Calculated properties

Hf1 S1 Se1, 2D sheet, +2.25% biaxial strain in its plane | DFT (PBE) (remark: without LO-TO splitting) | highest phonon wavenumber at q = 0 (without LO–TO splitting): 288 cm-1
In4 N1 Sb3 (P$\bar{4}$m2) | DFT-LDA | D(E) averaged from about 0.2 eV below to about 0.2 eV above E$_F$: 0.206 states/eV per atom
S5 Se1 Sn3 (P3m1), at 1.5 GPa | PBE+D3(BJ) | volumetric strain: -4.304 %
As2 Ge1 Mg1 (Pna2$_1$) | PET-OMat-S (machine-learned potential) (remark: without LO-TO splitting) | highest phonon wavenumber at q = 0 (without LO–TO splitting): 282 cm-1
Cd1 S1 Se1 Zn1 (R3m) | HSE06@PBE | theoretical direct gap E$_g$,dir: 2.142 eV [expt.: Cd0.5Zn0.5S0.5Se0.5 (wurtzite, P63mc): band gap 2.43 eV (film, 300 K, optical transmission)]
C1 Ge1 Si2 (R3m), +1.5% biaxial strain in the (0001) plane | DFT (PBE) | a: 3.611 Å | lattice parameter c: 17.67 Å | ρ: 3.515 g/cc | mean nearest-neighbor separation: 2.070 Å | minimum first-shell coordination distance d$_{min}$ of C: 1.911 Å | longest C–neighbour distance in the first coordination sphere: 2.177 Å
Fe1 Mn5 Sn2 (Amm2), at 10 GPa | DFT (PBEsol) | volume: 12.5 Å³ per atom
Co1 Ni1 Ru1 (I4mm), on the lattice of FeCoNi | DFT (r2SCAN) | theoretical energy gap: 0.00 eV
Ba4 O5 Pb1 (I4/mmm) | SevenNet-0 (machine-learned potential) | lowest q = 0 optical phonon frequency ν$_{opt}$ (minus sign if imaginary): -205.6 cm-1
zinc-blende ZnO, -1% biaxial strain in the (111) plane | DFT (PBE) (remark: without LO-TO splitting) | highest phonon wavenumber at q = 0 (without LO–TO splitting): 372 cm-1 [expt.: ZnO (P63mc): highest zone-centre phonon 552 cm⁻¹ (the silent B1 mode, at 10 K, by inelastic neutron scattering, on a single crystal)]
Cd1 Hg2 Te3 (Imm2), -3% biaxial strain in the (010) plane | Stillinger-Weber (force field) | volume: 32.7 Å³ per atom
Cd1 O2 Sn1 (P4mm) | MACE-MPA-0 (machine-learned potential) (remark: doubtful: it includes the strain energy of another functional's geometry) | ΔE$_f$: -1.11 eV atom⁻¹
B1 InN | TPSS | D(E) averaged from about 0.2 eV below to about 0.2 eV above E$_F$: 0.013 states/eV per atom | ΔE relative to the WZ phase: 112.5 meV per atom
Co1 Cs2 Li3 O4 (Ibam) | PBE+U | volume: 15.3 Å³ per atom
Ge9Si5 (R3m), -1.6% biaxial strain in the (0001) plane | GFN1-xTB (tight binding) | volume: 23.0 Å³ per atom
Al1 Cu1 S1 Se1 (Pmm2) | HSE03 | theoretical energy gap: 2.04 eV
Pd3NiTe4 (R3m) | SevenNet-l3i5 (machine-learned potential) (remark: doubtful: it includes the strain energy of another functional's geometry) | ΔE$_f$: -0.26 eV atom⁻¹
Al1 Ga3 In2 N6 (Cm), +1.5% biaxial strain in the (100) plane, other dimensions held | DFT (PBEsol) | mean nearest-neighbor separation: 1.963 Å | minimum first-shell coordination distance d$_{min}$ of In: 2.101 Å | longest In–neighbour distance in the first coordination sphere: 2.192 Å
Fe1 Ni1 Pd1 Pt1 (Pmmm) | DFT (r2SCAN) | magnetic moment: 1.26 μB/atom
O4 Ru1 V1 (Cmmm), +1% biaxial strain in the (001) plane | TPSS | D(E) averaged from about 0.2 eV below to about 0.2 eV above E$_F$: 0.524 states/eV per atom
Cd2 S5 Se1 Te2 Zn6 (Cmm2), +2% biaxial strain in the (001) plane | DFT (PBE) | hole effective mass (harmonic mean over directions): 0.295 mₑ | E$_{strained}$ − E$_{unstrained}$: 3.619 meV per atom | direction-averaged in-plane stress σ$_{ip}$ (positive for tension): 1.265 GPa
Mo3 S6 Se2 W1 (Cm), at 4 GPa | r²SCAN+rVV10 | hole effective mass (harmonic mean over directions): 0.651 mₑ
SbTe4 (P4/mcc), -0.75% biaxial strain in the (001) plane | DFT (PBE) | (001) out-of-plane strain: 0.430 %
La2LuAl3O9 (Cmmm), at 2.5 GPa | HSE06@PBE | theoretical direct gap E$_g$,dir: 5.364 eV
Ga1 In1 O6 Zn3 (R3m), -1.5% uniaxial strain along [0001] | PET-MAD-S 1.6 (machine-learned potential) | E$_{strained}$ − E$_{unstrained}$: 1.518 meV per atom | tension-positive uniaxial stress: -2.791 GPa
Ge1 Si2 Sn2 (R3m), +2% biaxial strain in the (0001) plane, other dimensions held | DFT-LDA | D(E) averaged from about 0.2 eV below to about 0.2 eV above E$_F$: 0.027 states/eV per atom | E$_{strained}$ − E$_{unstrained}$: 9.968 meV per atom | direction-averaged in-plane stress σ$_{ip}$ (positive for tension): 3.036 GPa
Ge3 O8 Sn1 (Immm) | MS2 | volume: 10.2 Å³ per atom
Al1 K1 O2 (Fd$\bar{3}$m) | DFT (r2SCAN) | volume: 16.1 Å³ per atom [expt.: Al1 K1 O2 (Pbca): volume 14.35 Å³/atom (300 K, diffraction)]
Ba1 O6 Sr1 Ti2 (Pm), at 4 GPa | DFT (PBE) | theoretical energy gap: 2.07 eV [expt.: Ba0.5Sr0.5TiO3 (alloy, Pm-3m): optical gap 3.2 eV (film, spin-coated at 8000 rpm on Si(100), annealed 850 C, reflectance Tauc plot)]
Al1 As2 Ga2 P1 (I$\bar{4}$m2), -1.2% biaxial strain in the (100) plane | GW (G0W0 from PBE) | theoretical direct gap E$_g$,dir: 2.053 eV
Ba3ZrTi2O9 (P4mm), at 5 GPa | vdW-DF2 (remark: doubtful) | hole effective mass (harmonic mean over directions): 1.237 mₑ
wurtzite CdSe | BLYP | volume: 31.6 Å³ per atom [expt.: volume 28.05 Å³/atom (diffraction)]